Simulation summary

orthorhombic NaLaPbSeTe$_{2}$ [Cmcm] | r²SCAN | atomic volume: 31.8 Å^3/atom
rhombohedral carbon bisulfide [R$\bar{3}$c] | r2SCAN+D3(BJ) | atomic volume: 26.2 Å^3/atom
orthorhombic In$_{2}$Al$_{2}$PAsSb$_{2}$ [Fmm2], +2% [100] uniaxial strain | PET-OMat-S (machine-learned potential) | atomic volume: 29.1 Å^3/atom
rhombohedral Pt$_{3}$Se$_{4}$S$_{4}$ [R3] | PBEsol | atomic volume: 19.0 Å^3/atom
monoclinic InSc$_{7}$O$_{12}$ [Pm] | vdW-DF2 | atomic volume: 11.4 Å^3/atom
trigonal Sn$_{2}$SrGe$_{2}$ [P$\bar{3}$m1] | WC | atomic volume: 27.6 Å^3/atom
Hf2Zr2GeSi [C2] | HSE06 | atomic volume: 19.3 Å^3/atom
tetragonal AlSc$_{2}$N$_{3}$ [I4/mmm], +2.25% [001] uniaxial strain | PBEsol | atomic volume: 10.5 Å^3/atom
monoclinic silver metaantimonate [C2/m] | r²SCAN | atomic volume: 14.1 Å^3/atom; vs experiment: AgSbO3 (Fd-3m): volume 13.44 Å³/atom (298 K, diffraction)
cubic Rb$_{2}$SCl$_{6}$ [Fm$\bar{3}$m], +1% [111] uniaxial strain | r²SCAN | atomic volume: 27.5 Å^3/atom
tetragonal SnHg$_{2}$GeP$_{4}$ [I$\bar{4}$] | LDA | atomic volume: 22.9 Å^3/atom
tetragonal Ag$_{4}$Ti$_{3}$Zr [P4mm] | PET-MAD-S 1.6 (machine-learned potential) | atomic volume: 17.8 Å^3/atom